Calculated properties

## BaPtCuZn [R3m]
TM results
volume: 22.5 Å³ per atom

## Sr₂ThS₄ [Cmmm, no. 65]
GGA-PBEsol results
volume: 30.3 Å³ per atom

## MoP [P6̄m2, no. 187]
GGA-PBEsol results
volume: 14.1 Å³ per atom
experiment: volume 14.35 Å³/atom (diffraction)

## TiSi₂O₆ [P3̄1m, no. 162]
GGA-PBEsol results
volume: 8.6 Å³ per atom

## hcp Mg
r2SCAN meta-GGA results
volume: 22.6 Å³ per atom
experiment: volume 23.79 Å³/atom (diffraction)

## HfTi₄Mn [C2/m, no. 12], (001) in-plane biaxial strain of -3.6%
r2SCAN meta-GGA results
volume: 15.9 Å³ per atom

## AgIn3As2S2 [P-4m2]
optPBE-vdW results
volume: 27.8 Å³ per atom

## CuMgZnAlS₄ [I4̄, no. 82]
DFT-LDA results
volume: 18.9 Å³ per atom

## ScPtRhZn [I4̄m2, no. 119]
r2SCAN meta-GGA results
volume: 15.2 Å³ per atom

## Y₂ZnIn [Fm3̄m, no. 225], (110) in-plane biaxial strain of +0.5%
r2SCAN meta-GGA results
volume: 24.9 Å³ per atom

## ZrV₂CN₂ [Imm2, no. 44]
GGA-PBEsol results
volume: 9.8 Å³ per atom

## Pb₃SnS₂Se₂ [Cmmm, no. 65], 4 GPa
DFT-LDA results
volume: 24.2 Å³ per atom

## Pb3Si5 [I-42m]
SevenNet-0 (machine-learned potential) results
volume: 28.6 Å³ per atom

## TaGeSe2 [P-6m2]
SCAN+rVV10 results
volume: 21.6 Å³ per atom

## LiLa₂CuO₂Te₂ [P4̄m2, no. 115]
r2SCAN meta-GGA results
volume: 20.9 Å³ per atom

## Ti₂RhPtAl₂ [P6̄m2, no. 187]
HSE06 hybrid DFT results
volume: 14.8 Å³ per atom

## Sc2AsN [P4/mmm]
r2SCAN meta-GGA results
volume: 16.3 Å³ per atom

## Ti₄CN₃ [I4/mmm, no. 139]
PET-OMat-S (machine-learned potential) results
volume: 9.8 Å³ per atom

## CrP₂ [P6̄m2, no. 187]
MS2 results
volume: 14.2 Å³ per atom

## TeP₂O₆F₂ [P3̄, no. 147], (0001) in-plane biaxial strain of -1%
rVV10 results
volume: 14.4 Å³ per atom

## AlBN₂ [P3m1, no. 156], 2 GPa
GGA-PBEsol results
volume: 8.2 Å³ per atom

## Ruddlesden-Popper Ba₂ZrO₄
DFT-LDA results
volume: 16.2 Å³ per atom
experiment: volume 17.16 Å³/atom (diffraction)

## LaIr [R3̄m, no. 166]
PET-OMat-S (machine-learned potential) results
volume: 31.5 Å³ per atom

## BaGeF₆ [Fm3̄m, no. 225]
DFT-LDA results
volume: 19.9 Å³ per atom
experiment: BaGeF6 (R-3m): volume 13.63 Å³/atom (diffraction)